Simulation summary

half-Heusler lithium zinc arsenide; DFT-r2SCAN; density 4.75 g/cm³; energy above competing phases -123 meV/atom; cohesive energy 2.60 eV/atom; vs measured: density = 4.58 g/cm³ (zincblende)
Sr-Ni-Ir compound Sr<sub>2</sub>NiIr (space group R3m, #160), (0001)-oriented surface; RPA, on RPBE's structures; adsorption energy of H in the RPA -0.51 eV
Bi<sub>2</sub>S<sub>3</sub> (bismuth sulfide) (space group R-3m, #166); r²SCANh; net moment 0.00 μB/atom
yttrium hafnium nitride Y<sub>4</sub>Hf<sub>5</sub>N<sub>10</sub> (space group P2/m, #10), (10-2)-oriented surface; DFT (LDA); surface energy 1.59 J/m2
lithium molybdenum nitride LiMoN<sub>2</sub> (space group R3m, #160); DFT-r2SCAN; energy of formation -0.62 eV/atom; vs measured: LiMoN2 (R3): formation enthalpy = -390 kJ/mol, or -1 eV/atom (high-temperature calorimetry)
Y3Bi5O12 (space group I213); r²SCAN+U; theoretical least direct gap 2.85 eV
Ga<sub>2</sub>S<sub>3</sub> (gallium(III) sulfide) (space group I4cm, #108); DFT-r2SCAN; theoretical band gap 2.57 eV; vs measured: Ga2S3 (Cc): band gap = 3.2 eV
NaLuF<sub>4</sub> (sodium lutetium fluoride) (space group P3, #143); DFT-r2SCAN; energy of formation -3.95 eV/atom
Sn<sub>2</sub>YO<sub>3</sub>Cl (space group P4/nmm, #129); r²SCAN+rVV10 (on a learned potential's structures, which DFT didn't relax again where its forces were small, with any size correction from that potential's own relaxations); migration barrier for O by vacancies along the easiest path 0.36 eV
tetragonal lithium metaborate; DFT-r2SCAN; energy of formation -2.55 eV/atom; vs measured: LiBO2 (P21/c): formation enthalpy = -1032.2 kJ/mol (298.15 K)
Y-Rh compound YRh<sub>2</sub> (space group P6<sub>3</sub>/mmc, #194), (10-10)-oriented surface; DFT-r2SCAN; adsorption energy of whole N2 in r2SCAN -1.58 eV
FeRb<sub>8</sub>Sb<sub>7</sub>S<sub>16</sub> (space group C2, #5); r²SCAN+rVV10; shear modulus 6 GPa; Young's modulus 16 GPa